DFT results

crystal & space group & case & method & remark & result & expt. \\
\hline
B11 AgZr & P4/nmm & - & PBEsol & - & lattice constant a 3.446 Å; lattice constant c 6.526 Å; density 8.532 g/cm³; mean distance to the nearest neighbour 2.878 Å; shortest distance from Zr to its first shell of neighbours 2.904 Å; longest distance from Zr to its first shell of neighbours 3.464 Å & a = 3.47 Å (TiCu type (B11)) \\
CdSr & Pm-3m & - & PBEsol & - & lattice constant a 3.976 Å; density 5.283 g/cm³; mean distance to the nearest neighbour 3.444 Å & a = 4.011 Å (CsCl type) \\
molybdenum (Mo) & Im-3m & at 2.5 GPa & PBEsol & - & lattice constant a 3.118 Å; density 10.51 g/cm³; mean distance to the nearest neighbour 2.700 Å; shortest distance from Mo to its first shell of neighbours 2.700 Å; longest distance from Mo to its first shell of neighbours 2.700 Å; change in volume -0.866 % & Mo (Im-3m) at ambient pressure: a = 3.146 Å (diffraction); Mo (bcc, Im-3m) at ambient pressure: density 10.2 g/cm³ (298 K) \\
GaInN2 & R-3m & -1% biaxial strain in the (0001) plane & PBEsol & - & lattice constant a 3.107 Å; lattice constant c 15.53 Å; density 8.155 g/cm³; mean distance to the nearest neighbour 2.177 Å; shortest distance from Ga to its first shell of neighbours 2.140 Å; longest distance from Ga to its first shell of neighbours 2.140 Å & - \\
CaC2 & I4/mmm & at 5 GPa & PBEsol & - & lattice constant a 3.715 Å; lattice constant c 6.257 Å; density 2.466 g/cm³; mean distance to the nearest neighbour 1.672 Å; shortest distance from C to its first shell of neighbours 1.259 Å; longest distance from C to its first shell of neighbours 1.259 Å & CaC2 (C11, CaC2 type, I4/mmm) at ambient pressure: a = 3.87, c = 6.37 Å (form stable below 480 C); CaC2 (I4/mmm) at ambient pressure: density 2.2 g/cm³ (298 K) \\
O3-NaO2Sc & - & +2% biaxial strain in the (0001) plane & PBEsol & - & lattice constant a 3.209 Å; lattice constant c 16.09 Å; density 3.469 g/cm³; mean distance to the nearest neighbour 2.220 Å; shortest distance from O to its first shell of neighbours 2.144 Å; longest distance from O to its first shell of neighbours 2.144 Å & unstrained NaO2Sc (R-3m): a = 3.166, c = 16.27 Å (diffraction) \\
AlIn2N3 & I-4m2 & +2.4% uniaxial strain along [001] & PBEsol & - & lattice constant a 3.340 Å; lattice constant c 14.74 Å; density 6.030 g/cm³; mean distance to the nearest neighbour 2.040 Å; shortest distance from N to its first shell of neighbours 1.937 Å; longest distance from N to its first shell of neighbours 2.155 Å & - \\
AlB2-type vanadium diboride & P6/mmm & +0.75% uniaxial strain along [11-20] & PBEsol & - & lattice constant a 2.984 Å; lattice constant c 2.983 Å; density 5.216 g/cm³; mean distance to the nearest neighbour 1.906 Å; shortest distance from V to its first shell of neighbours 2.275 Å; longest distance from V to its first shell of neighbours 2.285 Å & unstrained VB2 (P6/mmm): a = 2.98, c = 3.05 Å (diffraction); unstrained VB2 (hexagonal, P6/mmm): density 5.06 g/cm³ \\
antifluorite sodium selenide & Fm-3m & at 3 GPa & PBEsol & - & lattice constant a 6.552 Å; density 2.951 g/cm³; mean distance to the nearest neighbour 2.837 Å; shortest distance from Se to its first shell of neighbours 2.837 Å; longest distance from Se to its first shell of neighbours 2.837 Å; change in volume -9.021 % & Na2Se (C1, Fm-3m) at ambient pressure: density 2.625 g/cm³; Na2Se (antifluorite, Fm-3m) at ambient pressure: a = 6.809 Å \\
alpha-Ti & P63/mmc & +0.8% biaxial strain in the (0001) plane & PBEsol & - & lattice constant a 2.926 Å; lattice constant c 4.554 Å; density 4.710 g/cm³; mean distance to the nearest neighbour 2.835 Å; shortest distance from Ti to its first shell of neighbours 2.835 Å; longest distance from Ti to its first shell of neighbours 2.926 Å & unstrained Ti (α, hcp, P63/mmc): a = 2.95, c = 4.683 Å; unstrained Ti (α, hexagonal close-packed, P63/mmc): density 4.51 g/cm³ (298 K) \\
AlH3 & R-3c & +0.75% biaxial strain in the (0001) plane & PBEsol & - & lattice constant a 4.377 Å; lattice constant c 11.74 Å; density 1.534 g/cm³; mean distance to the nearest neighbour 1.726 Å; shortest distance from Al to its first shell of neighbours 1.726 Å; longest distance from Al to its first shell of neighbours 1.726 Å & unstrained AlH3 (α, R-3c): a = 4.449, c = 11.804 Å, density 1.477 g/cm³ \\
C15 HfW2 & Fd-3m & - & PBEsol & - & lattice constant a 7.542 Å; density 16.91 g/cm³; mean distance to the nearest neighbour 2.820 Å & a = 7.594 Å (MgCu2 type), density 16.8 g/cm³ (approximate) \\
B2 CaCd & - & - & PBEsol & - & lattice constant a 3.770 Å; density 4.726 g/cm³; mean distance to the nearest neighbour 3.265 Å & a = 3.83 Å (bcc) \\
CdS2Zn & P3m1 & - & PBEsol & - & lattice constant a 3.937 Å; lattice constant c 6.532 Å; density 4.580 g/cm³; mean distance to the nearest neighbour 2.373 Å & - \\
B2 RhAl & Pm-3m & - & PBEsol & - & lattice constant a 2.972 Å; density 8.215 g/cm³; mean distance to the nearest neighbour 2.574 Å; mean distance from Al to its 8 nearest neighbours 2.574 Å & a = 2.986 Å (CsCl type), density 8.1 g/cm³ (X-ray) \\
aurous sulfide (Au2S) & Pn-3m & - & PBEsol & doubtful & lattice constant a 5.236 Å; mean distance to the nearest neighbour 2.267 Å & a = 5.02 Å (Cu2O type, metastable compound) \\